CaSn2Te3 (P-3m1); PBEsol; mean atomic volume: 31.5 Å³/atom
Au₂MgS₄ (I4₁/a, No. 88); WC; mean atomic volume: 18.9 Å³/atom
zinc-blende AlAs (F-43m), -1.5% biaxial strain in the (001) plane; SG4; mean atomic volume: 22.4 Å³/atom [measured: unstrained AlAs (F-43m): volume = 22.67 Å³/atom (diffraction)]
MnP-type PdSi (Pnma), -3% biaxial strain in the (001) plane; HSE06; mean atomic volume: 14.2 Å³/atom [measured: unstrained PdSi (Pnma): volume = 14.51 Å³/atom (diffraction)]
Pd₃Pt₆ScY₂ (C2/m, No. 12), biaxial ε∥ = +1.5%, (010) plane; r2SCAN+SOC; mean atomic volume: 17.0 Å³/atom
ordered LaAuSb₀.₅P₀.₅ (P3m1, No. 156); PBEsol; mean atomic volume: 24.0 Å³/atom
Ba₃O₆Se (R3̄, No. 148); TM; mean atomic volume: 15.8 Å³/atom
CoCuRhTi (F4̄3m, No. 216); PBEsol; mean atomic volume: 12.5 Å³/atom
CCo₂RuSc (P4/mmm, No. 123), biaxial ε∥ = +2%, (001) plane; PET-OMat-S (machine-learned potential); mean atomic volume: 12.3 Å³/atom
ordered SrCaMgAs₀.₅P₁.₅ (Cm, No. 8); r2SCAN+D3(BJ); mean atomic volume: 24.7 Å³/atom
Cu3PSe4 (P-43m); HSE03; mean atomic volume: 20.9 Å³/atom [measured: Cu3PSe4 (Pmn21): volume = 20.39 Å³/atom (diffraction)]
AuLiO₂Te₂Y₂ (P4̄m2, No. 115); PET-OMat-S (machine-learned potential); mean atomic volume: 20.2 Å³/atom
ordered Ba₀.₅Ca₀.₅Mg₂SbBi (Cm, No. 8); PBEsol; mean atomic volume: 30.7 Å³/atom
MgPt2Sn (I4/mmm); MACE-MPA-0 (machine-learned potential) (remark: doubtful: it relaxed to a cell whose proportions differ from the given one's by over 8%); mean atomic volume: 17.3 Å³/atom
ordered Hf₀.₅Zr₀.₅SiO₄ (I4̄, No. 82); r2SCAN; mean atomic volume: 9.8 Å³/atom
Ga₂Ru (Fddd, No. 70), biaxial ε∥ = -2%, (100) plane; r2SCAN-L; mean atomic volume: 13.8 Å³/atom
NaICl2 (C2/c), -1% biaxial strain in the (001) plane; WC; mean atomic volume: 29.8 Å³/atom
δ-Al₃Ni₂, -3% [112̄0] uniaxial strain; MEAM (force field); mean atomic volume: 13.8 Å³/atom
FeZn₂Zr₃ (P4/mmm, No. 123); LDA; mean atomic volume: 16.4 Å³/atom
ordered Zr₀.₂₅Ti₀.₇₅S₂ (R3̄m, No. 166); SevenNet-0 (machine-learned potential); mean atomic volume: 20.8 Å³/atom
NiAl2 (Fm-3m); r2SCAN; mean atomic volume: 14.9 Å³/atom
CGe₅Sn₂ (Cmm2, No. 35); OFR2; mean atomic volume: 22.0 Å³/atom
Pt₂Sc (I4/mmm, No. 139); BLYP; mean atomic volume: 18.3 Å³/atom
ordered Cs₁.₅K₀.₅AgP (Pm, No. 6); PBEsol; mean atomic volume: 32.0 Å³/atom
YInF6 (Fm-3m); HSE06; mean atomic volume: 19.1 Å³/atom
CrMo₂Ru₆Si₃ (Immm, No. 71); HSE06 (remark: doubtful: the cell isn't fully relaxed); mean atomic volume: 13.4 Å³/atom
ordered Mg₀.₅Zn₀.₅S (P3m1, No. 156), at a pressure of 2 GPa; mBEEF; mean atomic volume: 20.7 Å³/atom
LaNa₂S₃ScSe (Pm, No. 6), biaxial ε∥ = -1%, (010) plane; r2SCAN+rVV10; mean atomic volume: 22.9 Å³/atom
Br₅HfIRb₂ (I4mm, No. 107); r2SCAN+D3(BJ); mean atomic volume: 35.0 Å³/atom
Sn3Pb5O12 (P1), +1% biaxial strain in the (001) plane; PBEsol; mean atomic volume: 14.9 Å³/atom
Ag₃Au₂ (R3̄m, No. 166); MS0; mean atomic volume: 16.8 Å³/atom
HfS₄Te (C2/m, No. 12); r2SCAN+D3(BJ)+SOC; mean atomic volume: 23.6 Å³/atom